DFT results

Within BLYP, YZn2Al [P63/mmc] is found to have a volume of 20.2 Å³/atom.
Within vdW-DF3-opt1, Ru2CuAl3 [P4/mmm] is found to have a volume of 13.2 Å³/atom.
Zn4NiCuGa2 [P4/mmm] was studied in r²SCAN, where its volume equals 13.9 Å³/atom.
Within MACE-MPA-0 (machine-learned potential), W6Mo3Cr3C7N5 [P1] is found to have a volume of 9.8 Å³/atom.
Within r²SCAN, TiCu5 [F-43m] (under uniaxial strain of +1.5% in the [110] direction) is found to have a volume of 12.6 Å³/atom.
PuTl3 [Pm-3m] (+1.5% biaxial strain in the (111) plane) was studied in CHGNet 0.3.0 (machine-learned potential), where its volume equals 29.2 Å³/atom.
Within GGA-PBEsol, CoPdAu2Sn4 [C2/m] (-2.4% (100) biaxial strain) is found to have a volume of 19.4 Å³/atom.
Within r²SCAN, Cu3AsSe4 [P-43m] (under uniaxial strain of -2% in the [001] direction) is found to have a volume of 21.4 Å³/atom.
PdPtNi4B2 [Amm2] (+1.6% (001) biaxial strain) was studied in PET-OMat-S (machine-learned potential), where its volume equals 10.7 Å³/atom.
Pb2SeBr2 [R-3m] was studied in rev-vdW-DF2, where its volume equals 32.8 Å³/atom.
As2S3 [P-1] (+1% (001) biaxial strain) was studied in r²SCAN+D3(BJ), where its volume equals 25.0 Å³/atom. As measured, unstrained As2S3 (P-1) has a volume of 24.42 Å³/atom (diffraction).
Within vdW-DF2, KCuH3 [I4/mmm] is found to have a volume of 13.8 Å³/atom.
Within GGA-PBEsol, CaCoNi2Ga4 [R-3m] (-1.5% biaxial strain in the (10-10) plane) is found to have a volume of 15.1 Å³/atom.
Within r²SCAN, Cd3Zn2STe4 [Cm] is found to have a volume of 30.3 Å³/atom.
PtAuIn3 [P2/m] was studied in PET-OMat-S (machine-learned potential), where its volume equals 22.1 Å³/atom.
CFN [I4mm] (at 4 GPa) was studied in PET-OMat-S+D3(BJ) (machine-learned potential), where its volume equals 13.0 Å³/atom.
Fe5GaAl2 [I4/mmm] was studied in r²SCAN (remark: doubtful: it relaxed to a cell whose proportions differ from the given one's by over 8%), where its volume equals 12.5 Å³/atom.
Ta2O5 [Pmmn] (under uniaxial strain of -0.5% in the [100] direction) was studied in GGA-PBEsol, where its volume equals 13.8 Å³/atom. Experimentally, unstrained Ta2O5 (Pmmm) has a volume of 12.73 Å³/atom (diffraction).
Within PET-OMAD-S (machine-learned potential), Hf2Zr2C3O [R-3m] (at a pressure of 15 GPa) is found to have a volume of 11.5 Å³/atom.
In3Al2P2N2As [Pm] was studied in SG4, where its volume equals 19.2 Å³/atom.
B20 RhSn (at a pressure of 4.5 GPa) was studied in PET-OMAD-S (machine-learned potential), where its volume equals 16.4 Å³/atom. In experiments on RhSn (P213) at ambient pressure, the volume is 16.90 Å³/atom (diffraction).
V2WSiGe5 [P1] (under uniaxial strain of -1.2% in the [010] direction) was studied in r²SCAN, where its volume equals 14.2 Å³/atom.
NbW3S3Se5 [P3m1] was studied in r²SCAN+D3(BJ), where its volume equals 19.8 Å³/atom.
GeSiO4 [Cmmm] was studied in rigid-ion Morse (force field), where its volume equals 8.9 Å³/atom.